Calculated properties

IrB in Cmcm, +1.5% (010) biaxial strain
functional: MACE-MPA-0 (machine-learned potential)
cell volume per atom: 11.4 Å³ per atom

TiFe2Ge in Fm-3m, same cell size and shape as HfFe2Ge
functional: TASK
remark: doubtful
maximum atom-resolved spin moment: 2.699 Bohr magnetons

MgMnCu4Zn2 in P4/mmm, under biaxial strain of +3% in the (100) plane, other dimensions fixed
functional: PBEsol+DMFT
maximum dynamically screened moment of a d shell in the paramagnetic state: 3.444 Bohr magnetons
largest instantaneous d-shell magnetic moment: 3.577 Bohr magnetons

BaC2 in C2/m
functional: GW (G0W0@PBE)
calculated band gap Eg: 3.63 eV

NbCu2 in P6/mmm
functional: TPSS
calculated band gap Eg: 0.00 eV

Ba2SrPbS4 in P2/m, same cell size and shape as Ba2SrCaS4
functional: PET-MAD-S 1.6+D3(BJ) (machine-learned potential)
bulk modulus B: 57 GPa

MgAuF5 in P-1
functional: r²SCANh
calculated direct gap Eg,dir: 3.819 eV

Ca2IrZnO6 in R3
functional: r2SCAN
hole conductivity effective mass (directional harmonic mean): 1.844 m_e
maximum atom-resolved spin moment: 1.596 Bohr magnetons

SrZnF4 in I41/a, +0.5% biaxial strain in the (100) plane
functional: HSE06
calculated direct gap Eg,dir: 7.557 eV
median optical excitation energy: 16.23 eV

RbTiPO5 in Pna21, at p = 2.5 GPa
functional: r2SCAN
cell volume per atom: 13.6 Å³ per atom
experiment: RbTiPO5 (Pna21) at ambient pressure: volume = 13.91 Å³/atom (293 K, diffraction)

V2Ru in I4/mmm
functional: PET-OMat-S (machine-learned potential)
remark: without LO-TO splitting
maximum zone-center phonon frequency (no LO-TO splitting): 356 cm-1

Ta2NbN3 in P-6, +1.5% biaxial strain in the (0001) plane
functional: r2SCAN
cell volume per atom: 11.7 Å³ per atom

CsK2TlCl4 in P2/m, +0.5% biaxial strain in the (010) plane
functional: r2SCAN
distance from K to its farthest first-shell neighbor: 3.241 Å
εzz (z normal to the (010) plane): -0.450 %

InB3N2P2 in Pmm2, -1.5% biaxial strain in the (010) plane
functional: mBJ
strong-absorption edge at α = 10 × 10⁴ cm⁻¹: 1.009 eV
R at 589 nm: 30.73 %
RI at 589 nm: 3.041
extinction coefficient at 589 nm: 1.110
RI at 193 nm: 2.019
extinction coefficient at 193 nm: 0.989

In5Ga3S8 in P3m1
functional: r²SCAN+D3(BJ)
cell volume per atom: 24.5 Å³ per atom

HgGaSSe in P63mc
functional: BEEF-vdW
calculated band gap Eg: 0.00 eV

Ti2FePd9 in P4/mmm
functional: PBEsol
density of states within about 0.4 eV of the Fermi energy: 0.623 states/eV per atom
spin polarisation of the electronic states near the Fermi level: -26.71 %
maximum atom-resolved spin moment: 3.424 Bohr magnetons

ScO2 in C2/m, +2.4% (001) biaxial strain
functional: SevenNet-l3i5+D3(BJ) (machine-learned potential)
ΔE vs. the undeformed cell: 9.740 meV atom⁻¹
mean in-plane normal stress in the tension-positive convention: 5.860 GPa

HfSTe in Aem2
functional: rev-vdW-DF2
E_f: -1.25 eV/atom

Sc2Co3Ir3B4 in P6/mmm
functional: r2SCAN
net magnetic moment μ: 0.15 μB/atom

Mg5Pd4Pt in P4/mmm, [100]–[001] shear strain: +1.12%
functional: r2SCAN
ΔE vs. the undeformed cell: 0.457 meV atom⁻¹
shear stress component: 0.846 GPa

Cs3H2F in Fmmm
functional: WC
cell volume per atom: 28.6 Å³ per atom

CaHgGe in Pnma
functional: PET-MAD-S 1.6 (machine-learned potential)
Debye temperature derived from elastic moduli: 220.3 K

Mn4CoCu7Al4 in P-43m
functional: PBEsol
cell length a: 5.816 Å
ρ: 7.017 g/cm³
mean nearest-neighbour distance: 2.501 Å

CTe2 in Pbcn, -1.6% biaxial strain in the (001) plane
functional: rVV10
hole conductivity effective mass (directional harmonic mean): 0.250 m_e
ΔE vs. the undeformed cell: 1.020 meV atom⁻¹
mean in-plane normal stress in the tension-positive convention: -0.310 GPa

CO2 in Pbcn
functional: LDA
calculated band gap Eg: 6.60 eV

Ag3Zn in Pm-3m
functional: HSE06
cell volume per atom: 16.9 Å³ per atom

LiSr2AuO4 in P4/mmm, -2% (001) biaxial strain
functional: HSE06
cell length a: 5.594 Å
lattice constant c: 3.451 Å
ρ: 6.812 g/cm³
mean nearest-neighbour distance: 2.136 Å
shortest center-to-vertex distance in the Li coordination polyhedron: 1.971 Å
distance from Li to its farthest first-shell neighbor: 1.971 Å

BaSc2Se4O12 in P-1
functional: r2SCAN
cell volume per atom: 15.9 Å³ per atom

MgAg2GeTe4 in Ama2
functional: r2SCAN
cell volume per atom: 31.9 Å³ per atom

Mg2AgGaTe3Se in Cm, Cm order with 50% unlike pairs
functional: PBEsol
energy per atom referenced to the Cm-ordered phase with 67% unlike pairs: 13.86 meV atom⁻¹

Pd8Ni3Pt in P1, +1.6% uniaxial strain along [100], other dimensions held
functional: HSE06
density of states within about 0.4 eV of the Fermi energy: 0.394 states/eV per atom
spin polarisation of the electronic states near the Fermi level: -35.52 %
maximum atom-resolved spin moment: 1.480 Bohr magnetons